Crystal  Symmetry  Case  Method  Remark  net magnetization [Bohr magnetons per atom]  lab value
BaFe2ZrO6  P4/mmm  -  GGA-PBE  -  0.5  -
BiPFe2O6  R3m  spins ferromagnetic  LDA  -  0.6  -
Fe2CoNi  P4/mmm  under biaxial strain of -2.25% in the (001) plane  r²SCAN  -  2.2  -
CdCoO2  R3m  -  GGA-PBE  not the ground state  0.8  -
MnFeNi6  P4/mmm  -0.5% biaxial strain in the (001) plane  SCAN  -  1.4  -
CoNiCu  C2  (010) biaxial strain, ε∥ = -4.5%, ε⊥ = 0  AM05  -  0.7  -
CaFe2Mn2O8  C2/m  -  r²SCAN  -  0.0  -
NiO  Cmce  on the lattice of SnO  rVV10  -  1.0  -
Co7Ni  Pmm2  under biaxial strain of +1.5% in the (001) plane  GGA-PBEsol  -  1.5  -
Mn6InGaC2  P4/mmm  (001) biaxial strain, ε∥ = +3%, ε⊥ = 0  TPSS  -  1.4  -
Ti2V2S7Se  Pm  -  PBE+D3(BJ)  -  0.1  -
Mn3Co4AgO12  Im-3  -  r²SCAN  -  0.9  -
NaLiMn4S8  F-43m  external pressure of 5 GPa  GGA-PBEsol  -  0.7  -
VWTe4  -  2D sheet  r2SCAN+rVV10  -  0.1  -
ErTiC4  Pmmm  -  r²SCAN  -  0.5  -
Cr2MnB2  P4/mbm  lattice parameters set to W2MnB2 values  GGA-PBEsol  -  0.5  -
PbRuO3  R3m  lattice parameters set to PbZrO3 values  WC  -  0.4  -
NiFe  P4/mmm  +2.25% shear strain between [001] and [110]  GGA-PBE  -  1.6  unstrained Fe0.5Ni0.5 (alloy, Fm-3m): saturation moment per atom = 1.56 μB (single crystal, 300 K, disordered, volume magnetization)
Li2MnV3O8  R-3m  at 2 GPa  AM05  -  0.5  -
VSnSe4  -  2D sheet  GGA-PBEsol  -  0.1  -
CoPd  P3m1  spins ferromagnetic  GGA-PBE  -  1.1  CoPd (alloy, Fm-3m): saturation moment per atom = 1.165 μB (magnetic induction)
FeTe  Cmcm  lattice parameters set to VTe values  r²SCAN  -  0.0  -
CaCu5-type LaCo5  P6/mmm  +2% biaxial strain in the (0001) plane  GGA-PBEsol  -  1.2  unstrained LaCo5 (CaCu5 type, P6/mmm): saturation moment per atom = 1.18 μB
SnNiPF  P4/mmm  -  GGA-PBEsol  -  0.2  -